MnAl₇Ru₈O₃₂ [P1̄, No. 2]; HSE; theoretical Eg 1.06 eV
CsTaWO₆ [Imma, No. 74], (101)-oriented surface; r²SCAN; surface energy σ 0.95 J/m2
BaZn2O3 [Pna21]; r²SCAN; mass per unit volume 5.92 g/cm^3; energy relative to competing phases 7 meV atom⁻¹; cohesive energy 4.30 eV atom⁻¹
double perovskite Ca₂AlNbO₆; DD-r2SCANH with spin-orbit coupling; theoretical Eg 6.07 eV
CrNbI₆ [R3, No. 146]; r²SCAN; shear modulus 6 GPa; Young's modulus 15 GPa
HfOS [P4/nmm, No. 129]; r²SCAN; shear modulus 98 GPa; Young's modulus 251 GPa
K₂Dy₄Cu₄S₉ [C2/m, No. 12], neutral Cu-site vacancy (VCu); r²SCAN (remark: 4f moments left out); change in net magnetic moment per vacancy 0.00 μ_B
SrLu₂O₄ [Cmcm, No. 63]; r²SCAN; V/N 14.1 Å³ per atom
Zr2GaC [P63/mmc], interstitial N; r²SCAN; binding energy for single-N insertion 0.87 eV; partial atomic volume of a single added N atom 7.6 Å³; change in total cell magnetisation on addition of one nitrogen atom 0.00 μ_B
SrCu2GeS4 [P3221]; r²SCAN; mass per unit volume 4.17 g/cm^3; energy relative to competing phases -9 meV atom⁻¹; cohesive energy 4.10 eV atom⁻¹; vs experiment: SrCu2GeS4 (trigonal): density 4 g/cm³ (experimental density)
V₅Si₃B [P6₃/mcm, No. 193]; r²SCAN; V/N 11.9 Å³ per atom
Cd11Zn4NbTe16 [Fmm2]; r2SCAN+rVV10; shear modulus 15 GPa; Young's modulus 39 GPa
ScZrC₂ [R3̄m, No. 166]; r²SCAN; formation energy from the elements -0.66 eV atom⁻¹
TiAl3-type Pd₃Tl [I4/mmm, No. 139]; r²SCAN; V/N 16.6 Å³ per atom; vs experiment: volume 16.11 Å³/atom (diffraction)
Pt9Ag17Sn [R3m], (0001) surface; r²SCAN; surface energy σ 0.97 J/m2
Nb₅Si₃N [P6₃/mcm, No. 193], (0001)-oriented surface; r²SCAN; workfunction 3.46 eV
RhHf7O16 [P1]; r²SCAN (remark: the magnetic order is undecided); max. atomic moment 0.53 μ_B; net magnetization 0.04 T; FM stabilisation energy against the most favourable competing order 0.0 meV per magnetic atom
Li₂MgF₄ [P4₁22, No. 91], (110)-oriented surface; r²SCAN; surface energy σ 0.64 J/m2
BaCu₂SnS₄ [P3₁21, No. 152]; r2SCANh; magnetization M 0.00 μ_B/atom
IrGe [Pnma, No. 62], (001)-oriented surface; GGA-PBEsol; workfunction 4.65 eV
olivine-type Ca₂SiS₄; r2SCAN+rVV10; magnetization M 0.00 μ_B/atom
ErNb₂Fe₉ [R3̄m, No. 166]; r²SCAN (remark: 4f moments left out); magnetization M 1.52 μ_B/atom
MgZn₂N₂ [P3̄m1, No. 164]; HSE; theoretical minimum vertical gap between the valence and conduction bands 1.45 eV
TlPrS₂ [R3̄m, No. 166]; r2SCAN+rVV10 (remark: 4f moments left out); magnetization M 0.00 μ_B/atom